Computed values

Calculations on Ga₃C (space group R3̄m) with r²SCAN yield an electronic DOS in a window of about ±0.2 eV centered on the Fermi energy of 0.302 states/eV per atom, an avg. Fermi velocity vF of 8.823 10⁵ m/s, an intraband plasma frequency ωp (isotropic average) of 7.113 eV, a Drude plasma frequency for light polarized in the basal plane of 7.054 eV, a Drude plasma energy ħω_p along the c axis of 7.231 eV and a direction-averaged ρλ of 10.18 10⁻¹⁶ Ω m².
With SevenNet-l3i5 (machine-learned potential), we obtain for BaZrN₂O₈ (space group P3̄m1) a C44 of 49.47 GPa, a VRH Poisson's ratio of 0.276, a longitudinal wave speed cL in a polycrystal of 6.313 km/s, an aggregate shear-wave velocity VS of 3.514 km/s and a Debye temperature from elastic constants of 487.3 K.
Calculations on ZrNi₂P₂ (space group P3̄m1) with PET-OMat-S (machine-learned potential) yield a bulk modulus K of 155 GPa.
With HSE06, we obtain for Tl2SiSe3 (space group P-1) (-1.6% biaxial strain in the (001) plane) a d_max from Si to its first coordination shell of 2.321 Å and a strain perpendicular to the (001) plane of 0.879 %.
Calculations on SrCuGe₃ (space group I4mm) with SOGGA yield a minimum optical phonon frequency ω_min at the Γ point (imaginary modes negative) of 97.97 1/cm.
With PBEsol, we obtain for Cu₂Zn₄GeSi (space group P6̄m2) a ΔEf of 0.1 eV atom⁻¹.
Calculations on Co2Ni2GaHg3 (space group Fmmm) with rev-vdW-DF2 yield an electronic DOS in a window of about ±0.4 eV centered on the Fermi energy of 0.956 states/eV per atom, a spin polarization around the Fermi energy of -30.54 % and a maximum local spin moment of 0.820 μB.
With r²SCAN, we obtain for NaIrS₂ (space group R3̄m) a mean phonon thermal conductivity κph at a temperature of 300 K of 12.00 W m-1 K-1, a basal-plane (⊥ c) lattice thermal conductivity at T = 300 K of 16.99 W m-1 K-1 and an average κL at 300 K (isotopically pure) of 12.07 W m-1 K-1.
Calculations on Cd3Be2S4Te (space group R3m) with r²SCAN (remark: without LO-TO splitting) yield a highest phonon wavenumber at q = 0 (without LO–TO splitting) of 620 1/cm.
Calculations on PtNi2Ge4 (space group R-3m) with HSE06 yield a C33 of 286.9 GPa, a C44 of 59.64 GPa, a VRH Poisson's ratio of 0.334, a longitudinal wave speed cL in a polycrystal of 4.761 km/s, an aggregate shear-wave velocity VS of 2.378 km/s and a Debye temperature from elastic constants of 320.9 K.
With PBEsol, we obtain for LiMgPdSn-type MnCoNiAl a bulk modulus K of 186 GPa.
With TPSS, we obtain for CaMn2P2 (space group P-3m1) (-1.5% uniaxial strain along [0001]) (remark: doubtful) a ΔE vs. the undeformed cell of 1.874 meV/atom and a stress along the uniaxial loading direction (positive for tension) of -2.260 GPa.
With DD-RSH-CAM, we obtain for KRbSnCl6 (space group P3m1) a computed energy gap of 6.4 eV.
With r2SCAN+D3(BJ), we obtain for NbRu2Al (space group Fm-3m) (+0.5% biaxial strain in the (001) plane) an average volume per atom of 14 Å³/atom. In experiments on unstrained NbRu2Al (Fm-3m), the volume is 14.43 Å³/atom (diffraction).
With rMS-RPBEl, we obtain for ZnSiN2 (space group R-3m) an average volume per atom of 9 Å³/atom.
Calculations on zincblende indium antimonide with PBEsol (remark: without LO-TO splitting) yield a highest phonon wavenumber at q = 0 (without LO–TO splitting) of 175 1/cm. Experimentally, InSb (F-43m) has a highest zone-centre phonon of 184.8 cm⁻¹.
Calculations on AgGaS2 (space group Cc) with LDA yield an average volume per atom of 21 Å³/atom. Measurements on AgGaS2 (I-42d) find a volume of 21.15 Å³/atom (diffraction).
With AM05, we obtain for Ti₆Ru₂CoNiCu₂ (space group I4mm) an electronic DOS in a window of about ±0.4 eV centered on the Fermi energy of 0.985 states/eV per atom.
With RPA@r2SCAN, we obtain for As₃BN₄ (space group P4̄3m) a ΔEf of 0.9 eV atom⁻¹.
Calculations on Be₅Sc (space group P6/mmm) with r²SCAN yield a C33 of 283.1 GPa, a C44 of 139.4 GPa, a VRH Poisson's ratio of 0.123, a longitudinal wave speed cL in a polycrystal of 10.43 km/s, an aggregate shear-wave velocity VS of 6.835 km/s and a Debye temperature from elastic constants of 1020 K.
Calculations on CaRu2Al3 (space group P4/mmm) with rev-vdW-DF2 yield an electronic DOS in a window of about ±0.2 eV centered on the Fermi energy of 0.585 states/eV per atom.
With PET-OMat-S (machine-learned potential), we obtain for InGa₂Al₃As₄Sb₂ (space group Cm) a ΔEf of -0.3 eV atom⁻¹.
Calculations on TiIrCu (space group Cmcm) with BEEF-vdW yield a ΔEf of -0.5 eV atom⁻¹.
Calculations on Hg₄MgSe₂Te₃ (space group Imm2) with PBEsol yield a ΔEf of -0.3 eV atom⁻¹.
Calculations on barium aluminum tantalate (space group Fm3̄m) with PBEsol yield a G_Hill of 104.6 GPa, an isotropic Young's modulus in the Voigt–Reuss–Hill (VRH) scheme of 261.8 GPa, a VRH Poisson's ratio of 0.252, a longitudinal wave speed cL in a polycrystal of 6.405 km/s and an aggregate shear-wave velocity VS of 3.690 km/s.
With r²SCAN, we obtain for Ta₃Ru (space group Pm3̄n) an average volume per atom of 17 Å³/atom.
With GFN1-xTB (tight binding), we obtain for AlB₆N₄P₃ (space group R3m) (+3% biaxial strain in the (0001) plane) an electronic DOS in a window of about ±0.4 eV centered on the Fermi energy of 0.021 states/eV per atom, a ΔE vs. the undeformed cell of 22.91 meV/atom and a mean biaxial stress (tension positive) of 12.53 GPa.
Calculations on VFe₃O₆ (space group R3) with PET-OMat-S (machine-learned potential) (remark: not the ground state; doubtful: the result may have an error that comes from the set-up or the analysis) yield a maximum zone-centre vibrational frequency of the computational cell of 617.9 1/cm.
With AM05, we obtain for YCu₂Ga₃ (space group P6/mmm) a computed energy gap of 0.0 eV.
Calculations on ZrPdIn2 (space group P4/mmm) with r²SCAN yield a ρ0λ within the basal plane of 14.93 10⁻¹⁶ Ω m² and a ρλ along the c-axis of 14.52 10⁻¹⁶ Ω m².
Calculations on PtCu₂ (space group Fm3̄m) with PBEsol yield an average volume per atom of 16 Å³/atom.
Calculations on AgSn2 (space group Fm-3m) (+1.6% biaxial strain in the (111) plane, other dimensions held) with r²SCAN yield a ΔE vs. the undeformed cell of 4.940 meV/atom and a mean biaxial stress (tension positive) of 1.865 GPa.